Computed values

[r2SCAN+U] orthorhombic BiCrO₃: mean atomic volume = 11.7 Å³ per atom [experiment: BiCrO3 (C2/c): volume = 11.79 Å³/atom (130 K, diffraction)]
[r2SCAN] Ta4WGeB2 (space group I4/mcm): mean atomic volume = 13.9 Å³ per atom